Simulation summary

Compound; Symmetry; System; Theory; Remark; Result; measured
rhombohedral PdAuAgCd; R3̄m, rhombohedral; at 5 GPa; PET-OMAD-S (machine-learned potential); -; volume 16 Å³/atom; -
tetragonal Sc₃InAlN₅; I4mm, tetragonal; +2% biaxial strain in the (110) plane; GGA-PBEsol; -; calculated VBM–CBM gap 0.3 eV; -
orthorhombic TiNb₃Ru₄; Cmmm, orthorhombic; +2% uniaxial strain along [100]; GGA-PBE; -; "cell parameter a 6.813 Å; b-axis length 12.05 Å; c 3.051 Å; mass density 9.687 g/cc; mean NN distance 2.688 Å; minimum distance from Nb to its nearest neighbors 2.751 Å"; -
cubic Pb₄Te₃Se; Pm3̄m, cubic; +1% uniaxial strain along [110]; GGA-PBEsol; -; "E_strain 0.386 meV atom⁻¹; uniaxial stress (tension positive) 0.443 GPa"; -
Hg2CrO4; I4/mmm; -; TPSS; -; magnetic moment per atom 0.2 μB per atom; -
rhombohedral Ga₄NP₂As; R3m, rhombohedral; -; PET-MAD-S 1.6 (machine-learned potential); -; enthalpy of formation -0.3 eV atom⁻¹; -
rhombohedral In₂NBr; R3m, rhombohedral; at 2 GPa; GGA-PBEsol; -; calculated E_g^dir 0.733 eV; -
Zn2STe; R3m; +1.5% uniaxial strain along [0001]; GGA-PBE; -; calculated VBM–CBM gap 0.2 eV; unstrained ZnS0.5Te0.5 (alloy): band gap = 2.36 eV
tetragonal Ba₂LaNbO₆; P4/mmm, tetragonal; -; GGA-PBEsol; -; volume 16 Å³/atom; Ba2LaNbO6 (C2/m): volume = 15.61 Å³/atom (300 K, diffraction)
trigonal CdZnTe₂; P3m1, trigonal; -; PBE0; -; calculated E_g^dir 2.122 eV; -
BAs; P63/mmc; -; rVV10; doubtful; softest optical mode frequency at q = 0 (negative if unstable) 27.72 cm^-1; -
orthorhombic LiLaSnP₂; Pmmm, orthorhombic; -; GGA-PBE; -; "mass density 5.087 g/cc; mean NN distance 2.696 Å; cell parameter a 4.082 Å; b-axis length 4.110 Å; c 6.353 Å; Sn-site bond length averaged over the 8 nearest neighbours 2.891 Å"; -